DFT results

As measured, unstrained SnSe2 (P-3m1) has a smallest direct gap of 1.62 eV (optical measurement).
Q: What does hybrid DFT (HSE06) give for SnSe2 (stannic selenide) [I-42d, no. 122] (-4.5% uniaxial strain along [110])?
A: The calculated minimum vertical band gap is 2.236 eV, the ΔE vs. the undeformed cell is 2.237 meV/atom and the uniaxial stress σ (positive in tension) is -0.487 GPa.

Q: What does DFT (PBEsol) give for NaFeO6Br [P312, no. 149]?
A: The V/N is 11.8 Å³ per atom.

Task: estimate the DFT (r2SCAN) result for Ga2S2Te [I41md, no. 109] (-1.5% uniaxial strain along [100]).
Answer: low-frequency dielectric constant 8.4

As measured, CdTe (F-43m) has a band gap of 1.45 eV (cubic).
Task: estimate the DD-r2SCANH result for zinc-blende CdTe [F-43m].
Answer: calculated band gap 1.83 eV